LaMnO<sub>6</sub>Sb (P312, No. 149) by HSE06 → theoretical least direct gap 4.41 eV
BaBiCaGdO<sub>6</sub> (P-1, No. 2) by r2SCAN → density 6.96 g/cm³, energy above competing phases 40 meV/atom, cohesive energy 5.34 eV/atom
Fe4Al2C (I41/amd) by r2SCAN → formation energy -0.07 eV/atom
wurtzite indium antimonide, interstitial indium (In<sub>i</sub>) by a hydrogen-like model (on r2SCAN+rVV10's band mass) (remark: a hydrogen-like estimate) → defect's donor level, below the conduction-band bottom 0.00 eV, defect's deepest level, from the nearer band edge 0.00 eV
Ag<sub>2</sub>RbS<sub>4</sub>Sb (P3<sub>2</sub>21, No. 154) by r2SCAN+rVV10 → theoretical least direct gap 1.16 eV
AsCeNRh (P4/nmm, No. 129) by r2SCAN → density 8.02 g/cm³, energy above competing phases -107 meV/atom, cohesive energy 5.54 eV/atom, states at Fermi level 0.62 per eV per atom
sodium iridium germanide (Na<sub>3</sub>Ir<sub>4</sub>Ge<sub>4</sub>) (I-43m, No. 217) by PBEsol → density 8.82 g/cm³, energy above competing phases 47 meV/atom, states at Fermi level 0.51 per eV per atom
tin tungsten oxide (Sn<sub>2</sub>WO<sub>5</sub>) (P2<sub>1</sub>/c, No. 14), oxygen vacancy (V<sub>O</sub>) by the study of a defect in HSE06 (with r2SCAN+rVV10's lattice and size correction) → defect's deepest level by HSE06, from the nearer band edge 1.06 eV
indium aluminum oxide (InAlO<sub>3</sub>) (P6<sub>3</sub>/mmc, No. 194) by r2SCAN → bulk modulus 208 GPa
cesium copper hafnium telluride (CsCuHfTe<sub>3</sub>) (Cmcm, No. 63) by r2SCAN+rVV10 → bulk modulus 31 GPa
titanium molybdenum nitride (TiMoN<sub>2</sub>) (Pmmn, No. 59) by r2SCAN → density 7.39 g/cm³, energy above competing phases 51 meV/atom, cohesive energy 6.16 eV/atom, states at Fermi level 0.17 per eV per atom
PbSb2O6-type calcium metaantimonate (P-31m, No. 162) by r2SCAN+rVV10 → density 5.29 g/cm³, energy above competing phases -66 meV/atom, cohesive energy 4.86 eV/atom
strontium zinc oxide (Pnma, No. 62) by HSE06 → theoretical least direct gap 3.89 eV, theoretical band gap with spin-orbit coupling 3.89 eV [measured: SrZnO2 (Pnma): band gap 3.95 eV (nanostructure, optical absorption edge)]
sodium lanthanum erbium bromide (Na<sub>24</sub>LaEr<sub>7</sub>Br<sub>48</sub>) (P-1, No. 2) by r2SCAN+rVV10 → shear modulus 10 GPa, Young's modulus 26 GPa
lutetium ruthenium aluminum germanide (Lu<sub>2</sub>RuAl<sub>4</sub>Ge<sub>2</sub>) (I4/mmm, No. 139) by r2SCAN → volume 18.5 Å³/atom
B2 YZn (Pm-3m), (001) surface by r2SCAN+rVV10 → surface energy 1.57 J/m2
AcNiSn intermetallic (Pnma, No. 62) by r2SCAN → shear modulus 29 GPa, Young's modulus 76 GPa
Sb4Se3 (R-3m) by r2SCAN+D4 → bulk modulus 33 GPa
praseodymium aluminum silicide (Pr<sub>4</sub>Al<sub>3</sub>Si) (Pmm2, No. 25) by r2SCAN → volume 27.7 Å³/atom
copper tin sulfide (Cu<sub>8</sub>SnS<sub>6</sub>) (Pmn2<sub>1</sub>, No. 31) by HSE06 → volume 17.7 Å³/atom
erbium rhodium phosphide (Er<sub>3</sub>Rh<sub>7</sub>P<sub>4</sub>) (C2/m, No. 12), (111) face by r2SCAN → surface energy 1.65 J/m2
ThFeIr<sub>2</sub> intermetallic (P4/mmm, No. 123) by r2SCAN → largest atomic moment 3.06 μB, magnetisation 0.00 T, size of the spin polarisation at Fermi level 0.00 %, lead of parallel spins over the best other order -58 meV per magnetic atom
PdSe2 (C2/c) by the Wannier-Mott model (on r2SCAN's masses and permittivity) (remark: by the Wannier-Mott model) → theoretical binding energy of the exciton that the optical gap counts 0.00 eV
Zr<sub>2</sub>Ir<sub>3</sub>In<sub>2</sub> intermetallic (R-3m, No. 166), neutral indium vacancy (V<sub>In</sub>), In-rich by r2SCAN → formation energy 1.88 eV